When SrEuSi3Ge (space group Imm2) is calculated with DFT-PBEsol, the total magnetic moment per atom is 1.13 μB/atom. When CsH2PO4 (space group P21/m) is calculated with DFT-PBE, the mean atomic volume is 15.5 A^3/atom. As measured, it has a volume of 14.67 Å³/atom (diffraction). We ran LAK on a freestanding sheet of Sb2Se2Te (space group #160) (3L) and found that its computed band gap is 0.16 eV. When SrCd2P2 (space group #164) is calculated with HSE06@PBE, the computed band gap is 1.38 eV. Experimentally, it has a band gap of 1.29 eV (a direct gap, at 298 K, by photoluminescence, on a powder). We ran DFT-HSE06 on the (001) surface of In2WO6 (space group P42/mnm) (19.3 Å film) and found that its electron affinity (EA) is 2.91 eV. When a sheet of GeSb2STe3 (space group R3m) (2 layers) is calculated with DFT (LDA), the cleavage energy is 0.46 J/m². When the (001) surface of SrSi2 (space group P4332) (6.5 Å film) is calculated with DFT-r2SCAN, the nearest-neighbor distance averaged over all atoms is 2.621 angstrom, the slab thickness between the outermost nuclei is 5.184 angstrom and the minimum distance between any two atoms is 2.334 angstrom. When a freestanding sheet of CrI2Cl is calculated with DFT-PBE, the nearest-neighbor distance averaged over all atoms is 2.556 angstrom, the z_max − z_min of the atomic positions is 3.400 angstrom, the lattice parameter a is 6.553 angstrom, the lattice constant b is 11.80 angstrom, the Cl–neighbour distance averaged over the 2 closest atoms is 2.392 angstrom and the I–neighbour distance averaged over the 2 closest atoms is 2.725 angstrom. We ran DFT-PBEsol on Si3GeSn2 (space group #156) and found that its mean atomic volume is 24.7 A^3/atom. When a neutral Sn vacancy in Hf2SnSiO8 (space group I-4m2) (48-atom cell) is calculated with DFT-r2SCAN, the cell spin magnetic moment is 4 μ_B and the max. atomic spin moment m_s is 0.734 μ_B. We ran DFT-PBEsol on ordered Hf0.5Zr0.5NiAl (space group #189) and found that its average DOS within approximately ±0.4 eV of the Fermi level is 0.539 states/eV per atom. When a (100) slab of TiAl3-type Pd3In (6.1 Å thick layer) is calculated with DFT-PBEsol, the work function φ is 4.77 eV. When a (100) slab of B11 TiCu (4.7 Å thick layer) is calculated with DFT-r2SCAN, the computed band gap is 0.00 eV. We ran DFT (LDA) on neutral interstitial hydrogen (H_i) in ordered Si0.5Sn0.5 (space group #1) (calculated in a cell of 32 atoms) and found that its average DOS within approximately ±0.4 eV of the Fermi level is 0.133 states/eV per atom. When a (11-20) slab of RbSrCO3F (space group #187) (13.2 Å thick layer) is calculated with DFT-PBEsol, the electron affinity (EA) is 1.62 eV. We ran DFT-PBE on a (110) slab of HfTaC2 (space group #123) (4.5 Å thick layer) (remark: doubtful: it includes the strain energy of another functional's geometry) and found that its E_surf is 1.75 J/m².